In the lab, Ni3Al (Pm-3m) shows a formation enthalpy of -153.1 kJ/mol. At the MACE-MPA-0 (machine-learned potential) level, Ni3Al [Pmmn] shows a formation energy of -0.40 eV/atom.
According to PET-OMat-S (machine-learned potential), Nb2NiS4SeTe [P-1, No. 2] (remark: doubtful: it includes the strain energy of another functional's geometry) has a formation energy of -0.71 eV/atom.
At the r²SCAN+SOC level, BrTe2ThTl [P2_1/m, No. 11] shows a formation energy of -1.28 eV/atom.
According to LDA, AuPdSn [I4mm, No. 107] (remark: doubtful: it includes the strain energy of another functional's geometry) has a formation energy of -0.30 eV/atom.
At the r²SCAN level, Ir2NiO6 [P42/mnm] (remark: doubtful: it includes the strain energy of another functional's geometry) shows a formation energy of -0.97 eV/atom.
According to r²SCAN, CaMgP [I4/mmm] has a formation energy of -0.99 eV/atom.
According to AM05, AgCuRb2S4Zn2 [C2/m, No. 12] (remark: doubtful: it includes the strain energy of another functional's geometry) has a formation energy of -0.69 eV/atom.
According to LAK, Bi2Mg6N [Fm-3m, No. 225] has a formation energy of -0.22 eV/atom.
According to PBEsol, Ag8Ti [I4/mmm, No. 139] has a formation energy of 0.07 eV/atom.
At the r²SCAN+D3(BJ)-ATM level, CdMg3O8Zn4 [C2, No. 5] shows a formation energy of -2.02 eV/atom.
According to optB88-vdW, Bi2Pd2SeTe [P2_1, No. 4] has a formation energy of -0.29 eV/atom.
According to PBEsol, SrCo2PAs [I4mm] has a formation energy of -0.78 eV/atom.
According to PBEsol, AlMgSi3Sr [P3m1, No. 156] has a formation energy of -0.19 eV/atom.
At the r²SCAN level, LaIrSbO6 [P312] shows a formation energy of -1.97 eV/atom.
According to r²SCAN, Rb3RhCl2F4 [C2/m] has a formation energy of -2.29 eV/atom.
According to MACE-MPA-0 (machine-learned potential), Nb3PtTa2 [Cmmm, No. 65] has a formation energy of -0.23 eV/atom.
At the HSE06 level, Ga2N2Nb5Ta [Amm2, No. 38] shows a formation energy of -0.81 eV/atom.
According to PBEsol, FInO3Se [P-1, No. 2] has a formation energy of -1.47 eV/atom.
According to LDA, FLa2NSe [C2/m, No. 12] (remark: doubtful: it includes the strain energy of another functional's geometry) has a formation energy of -2.55 eV/atom.
According to r²SCAN+rVV10, Al2Ni2Y [I4/mmm, No. 139] has a formation energy of -0.59 eV/atom.
According to PBEsol, B4C4LaLu [P4/m, No. 83] has a formation energy of -0.43 eV/atom.
According to PBEsol, CaN2O4SrTa2 [Pm, No. 6] has a formation energy of -2.50 eV/atom.
As measured, TiO2 (P42/mnm) has a formation enthalpy of -943.9 kJ/mol (298 K, CODATA review of thermochemical data). According to WC, ramsdellite titanium dioxide [Pnma, No. 62] (remark: doubtful: it includes the strain energy of another functional's geometry) has a formation energy of -3.09 eV/atom.
According to r²SCAN+SOC, MgRh2W [P4/mmm, No. 123] has a formation energy of -0.32 eV/atom.
According to LDA, Nb3S8Ta [R-3m, No. 166] (remark: doubtful: it includes the strain energy of another functional's geometry) has a formation energy of -1.26 eV/atom.
According to PET-MAD-S 1.6 (machine-learned potential), AgAu3Hg4SSe3 [P1, No. 1] has a formation energy of -0.16 eV/atom.
According to PET-OMat-S (machine-learned potential), AsBa3 [R-3m, No. 166] has a formation energy of -0.61 eV/atom.
According to MACE-MPA-0 (machine-learned potential), AlBaGa [P-6m2, No. 187] has a formation energy of -0.36 eV/atom.
According to r²SCAN, AlGeSc [P4/nmm, No. 129] has a formation energy of -0.56 eV/atom.
At the r²SCAN level, YScSe2 [R3m] shows a formation energy of -1.93 eV/atom.
According to SOGGA11, Ga2InZr2 [P4/mbm, No. 127] has a formation energy of -0.52 eV/atom.
At the MACE-MPA-0 (machine-learned potential) level, CdMg2S2Se [Cmc2_1, No. 36] shows a formation energy of -1.13 eV/atom.